Calculated properties

quaternary Heusler MnCoNiSn by PBEsol, Reuss's bound at 300 K => Reuss bulk modulus at 300 K by PBEsol 161.4 GPa
orthorhombic CrZn$_{5}$ (Cmmm, orthorhombic) by PBEsol, Reuss's bound at 300 K => Reuss bulk modulus at 300 K by PBEsol 91.0 GPa
monoclinic FeCoSi$_{2}$ (P2$_{1}$, monoclinic) by PBEsol, Reuss's bound at 300 K => Reuss bulk modulus at 300 K by PBEsol 223.4 GPa
CsCl-type FeCo by PBEsol, Reuss's bound at 300 K => Reuss bulk modulus at 300 K by PBEsol 212.1 GPa [observed: bulk modulus = 188 GPa (300 K)]